DFT results

a triclinic CuAlCOCl4(010) slab in P-1 (terminated by a half-occupied layer of Cl over O, from the bulk band edges) was studied in HSE06 hybrid DFT, where its electron affinity equals 2.59 eV.
a monoclinic Cu3GaAl2Se6(11-2) slab in C2 (terminated by 3 Cu over 3 Se, 3 Cu, 3 Se and Ga2Al, from the bulk band edges) was studied in r2SCAN meta-GGA, where its electron affinity equals 3.97 eV.
an orthorhombic MgMn2Se3(010) slab in Immm (terminated by MgMn2Se3 over MgMn2Se3, from the bulk band edges) was studied in HSE06 hybrid DFT, where its electron affinity equals 2.81 eV.
a monoclinic Cs2PaF7(10-1) slab in C2/c (terminated by F over Cs, from the bulk band edges) was studied in r2SCAN meta-GGA, where its electron affinity equals 3.05 eV.
a rhombohedral Ba4HfRu3O12(0001) slab in R-3m (terminated by Ru over Ba, from the bulk band edges) was studied in HSE06 hybrid DFT, where its electron affinity equals 3.19 eV.
a monoclinic Ni3Se4O10Cl2(010) slab in C2/m (terminated by NiCl2 over 3 O, from the bulk band edges) was studied in HSE06 hybrid DFT, where its electron affinity equals 3.35 eV.
Within r2SCAN+rVV10, a triclinic C20H12Cd3N14S6(11-1) slab in P-1 (terminated by S over S and HS, from the bulk band edges) is found to have an electron affinity of 3.98 eV.
an orthorhombic Zr2SeS3(001) slab in Pmn21 (terminated by Se over S, from the bulk band edges) was studied in HSE06 hybrid DFT, where its electron affinity equals 5.20 eV.
Within r2SCAN meta-GGA, a monoclinic Zn2Si2AsP3(001) slab in C2 (terminated by a half-occupied layer of As over Zn, from the bulk band edges) is found to have an electron affinity of 3.53 eV.
a spinel ZnSc2O4(100) slab (terminated by a half-occupied layer of Zn over Sc2O4, from the bulk band edges) was studied in r2SCAN meta-GGA, where its electron affinity equals 2.26 eV.
Within HSE06 hybrid DFT, the (130) surface of C10H8N6Se2Zn in Cmce (ending in H over HSe, 2 C (out of C4H2N), N, C, CH (out of C4H2N), H, N, Zn, HSe, C3HN (out of C4H2N), N, C, N, C3H2N (out of C4H2N), Se (out of HSe), H, N, Zn, N and HSe, from the bulk band edges) is found to have an electron affinity of 3.31 eV.
Within r2SCAN meta-GGA, an α-Ca2SiO3(OH)2(001) slab (terminated by a half-occupied layer of O over H, O, Si, Ca, 2 O and H, from the bulk band edges) is found to have an electron affinity of 1.36 eV.
Within r2SCAN meta-GGA, a monoclinic Sr3Si4P6(001) slab in P21/m (terminated by 2 P over Sr, from the bulk band edges) is found to have an electron affinity of 3.86 eV.
Within HSE06 hybrid DFT, a monoclinic HgCd2S3(13-3) slab in Cc (terminated by HgCd2S3 over HgCd2S3, from the bulk band edges) is found to have an electron affinity of 4.96 eV.
Within r2SCAN+U, a monoclinic NiV2O6(110) slab in C2/c (terminated by O (out of VO2) over VO (out of VO2) and O, from the bulk band edges) is found to have an electron affinity of 5.94 eV.
a wurtz-stannite AgCd2GaSe4(100) slab in Pmn21 (terminated by AgGaSe2 over Se, from the bulk band edges) was studied in HSE06 hybrid DFT, where its electron affinity equals 4.59 eV.
Measurements on NaBr (Fm-3m) find an electron affinity of 0.4 eV (experimental parameter quoted from the review by Poole et al.). a B1 NaBr(210) slab (terminated by NaBr over NaBr, from the bulk band edges) was studied in r2SCAN+rVV10, where its electron affinity equals 1.63 eV.
Experiment gives ZnS (cubic, F-43m) an electron affinity of 3.9 eV (298 K). a trigonal ZnS(10-10) slab in P3m1 (terminated by Zn3S3 over Zn3S3, from the bulk band edges) was studied in HSE06 hybrid DFT, where its electron affinity equals 3.59 eV.
a cubic Li2AgSb(110) slab in F-43m (terminated by Li2AgSb over Li2AgSb, from the bulk band edges) was studied in r2SCAN meta-GGA, where its electron affinity equals 3.07 eV.
Within r2SCAN meta-GGA, the (10-1) surface of YO(OH) in P21/m (ending in H over O, from the bulk band edges) is found to have an electron affinity of 0.96 eV.
an Y3Ga5O12 garnet(100) slab (terminated by a half-occupied layer of YGa over 2 O, from the bulk band edges) was studied in HSE06 hybrid DFT, where its electron affinity equals 2.15 eV.
The (20-1) surface of Mg(ClO4)2·2H2O in C2/m (ending in 2 H over O, from the bulk band edges) was studied in r2SCAN+rVV10, where its electron affinity equals 1.71 eV.
Within HSE06 hybrid DFT, an orthorhombic ZnGaAlO4(001) slab in Imma (terminated by a half-occupied layer of Zn over Al2O4, from the bulk band edges) is found to have an electron affinity of 2.43 eV.
Within r2SCAN meta-GGA, a cubic GaMo4Te4Se4(100) slab in F-43m (terminated by Te2Se2 over 2 Mo, from the bulk band edges) is found to have an electron affinity of 4.85 eV.
Within HSE06 hybrid DFT, a tetragonal Zn5SeS4(001) slab in I-4m2 (terminated by a half-occupied layer of Zn over S, Zn, S, Zn, S, Zn and Se, from the bulk band edges) is found to have an electron affinity of 3.02 eV.
Within r2SCAN meta-GGA, the (001) surface of SnIrS in P21/c (ending in S over Sn, from the bulk band edges) is found to have an electron affinity of 4.29 eV.
a clinopyroxene CaCoSi2O6(110) slab (terminated by O over Co, O and Si, from the bulk band edges) was studied in r2SCAN+U, where its electron affinity equals 3.08 eV.
a stannite-type Cu2FeSnSe4(101) slab (terminated by a half-occupied layer of Sn over Se, from the bulk band edges) was studied in HSE06 hybrid DFT, where its electron affinity equals 4.69 eV.
a rhombohedral RbTbSe2(0001) slab in R-3m (terminated by a half-occupied layer of Rb over Se, from the bulk band edges) was studied in r2SCAN+rVV10 (remark: The ionisation energy lies outside the usual range, so it may be wrong; 4f levels left out), where its electron affinity equals -0.42 eV.
a tetragonal BaPr2ZnO5(112) slab in I4/mcm (terminated by a half-occupied layer of Zn2O2 over O, from the bulk band edges) was studied in r2SCAN meta-GGA (remark: 4f levels left out), where its electron affinity equals 1.49 eV.
The (001) surface of Mg2CdZn2Te5 in I-4m2 (ending in half a plane of Cd over Te, from the bulk band edges) was studied in r2SCAN+rVV10, where its electron affinity equals 3.42 eV.
The (11-20) surface of In2TeO6 in P321 (ending in 2 In over 2 O, from the bulk band edges) was studied in r2SCAN meta-GGA, where its electron affinity equals 5.36 eV.